Computed values

crystal & symmetry & system & method & result & expt. \\
\hline
AlVSe4 & P2/m & on the lattice of AlTaSe4 & rev-vdW-DF2 & density of states N(E) averaged over approximately EF ± 0.2 eV 0.543 states/eV per atom; spin polarisation near the Fermi level 45.69 %; maximum atom-resolved spin moment 0.595 μ_B & - \\
WMoRu5Ag & Amm2 & +2.4% biaxial strain in the (001) plane & r2SCAN+rVV10 & calculated band gap 0.0 eV & - \\
β-HgS & - & uniaxial strain ∥ [111]: -2.4% & hybrid DFT (HSE06) & calculated band gap 0.4 eV & HgS (F-43m): optical gap = 0.54 eV (film, absorption edge from transmission and reflection) \\
BaPbNCl & Pmm2 & - & DFT (PBEsol) & V/N 26 Å³ per atom & - \\